Task: estimate the rev-vdW-DF2 result for Ag3PO4 (P-43n).
Answer: formation energy -1.12 eV/atom
In the lab, it shows a formation enthalpy of -990 kJ/mol, or -1.28 eV/atom (cubic, 298 K).

Task: estimate the GGA-PBE result for corundum-type Mg4Ta2O9 (P-3c1) (remark: without LO-TO splitting).
Answer: highest zone-center phonon 786 cm-1
Measurements on Mg4Ta2O9 (P-3c1) find a highest zone-centre phonon of 823 cm⁻¹ (powder, 84 K, Raman scattering).

Task: estimate the GGA-PBEsol result for orthorhombic perovskite AlO$_3$Sc.
Answer: isotropic shear modulus 123 GPa, isotropic Young's modulus 312 GPa, isotropic Poisson's ratio 0.263, elastic constant C11 444 GPa, elastic constant C12 154 GPa and elastic constant C13 139 GPa
When it is measured, the shear modulus is 140 GPa (perovskite, isotropic aggregate value).

Task: estimate the GGA-PBEsol result for rutile F$_2$Fe (No. 136).
Answer: calculated band gap 0.56 eV

Task: estimate the r2SCANh result for chalcopyrite-type GeP$_2$Zn.
Answer: formation energy -0.30 eV/atom
As measured, it has a formation enthalpy of -96.7 kJ/mol.

Q: What does MS2 give for Cr$_2$N (No. 162) (remark: in its own antiferromagnetic order)?
A: The magnetic moment is 0.00 μB/atom.

Task: estimate the optB88-vdW result for chalcopyrite P$_2$SnZn.
Answer: lattice constant a 5.697 Å and lattice constant c 11.429 Å
Experiment gives it a = 5.65, c = 11.3 Å (chalcopyrite, 298 K).

Q: What does r²SCAN give for rock-salt SY (No. 225)?
A: The formation energy is -2.26 eV/atom.

Q: What does revPBE+D3 give for chalcopyrite CuAlSe2 (I-42d)?
A: The formation energy is -0.51 eV/atom.

Task: estimate the vdW-DF2 result for Co2VGa (Fm-3m).
Answer: formation energy -0.18 eV/atom
In experiments on it, the formation enthalpy is -113 kJ/mol (at 298 K, by direct synthesis calorimetry).

Q: What does r²SCAN give for Na5Al3F14 (P4/mnc)?
A: The calculated least direct gap is 7.88 eV.

Task: estimate the HSE result for LiZnP (F-43m).
Answer: volume 15.7 Å³/atom
Experimentally, it has a volume of 16.08 Å³/atom (diffraction).